Calculated properties

Cs3AsF6 (space group #225)
functional: PET-MAD-S 1.6 (machine-learned potential)
volume: 22.7 Å³/atom

TiCr2NbO8 (space group #21)
functional: MACE-MPA-0 (machine-learned potential)
volume: 12.0 Å³/atom

KBiZr2O6 (space group R3)
functional: MACE-MPA-0 (machine-learned potential)
volume: 14.9 Å³/atom

Ru2AgCu4 (space group #160)
functional: r²SCAN
volume: 13.1 Å³/atom

SrAg2Te2 (space group #164)
functional: HISS
volume: 29.6 Å³/atom

CeFeGa2 (space group Cmcm)
functional: GGA-PBEsol
volume: 17.5 Å³/atom

TaSiGe (space group P3112), -0.8% uniaxial strain along [0001]
functional: r²SCAN
volume: 15.1 Å³/atom

ordered GaSe0.75S0.25 (space group #186), under uniaxial strain of -2.4% in the [1-100] direction
functional: r2SCAN+D3(BJ)
volume: 23.4 Å³/atom

orthorhombic SnS (space group #62), (001) biaxial strain, ε = +0.8%
functional: r²SCAN
volume: 25.7 Å³/atom
expt.: unstrained SnS (Pnma): volume = 24.54 Å³/atom (diffraction)

La2PtO4 (space group #139)
functional: GGA-PBEsol
volume: 14.8 Å³/atom

ordered AlP0.25As0.25Sb0.5 (space group #8), under uniaxial strain of +3% in the [001] direction
functional: GGA-PBEsol
volume: 25.6 Å³/atom

Ca2BiNbO6 (space group C2/m)
functional: HSE
volume: 13.9 Å³/atom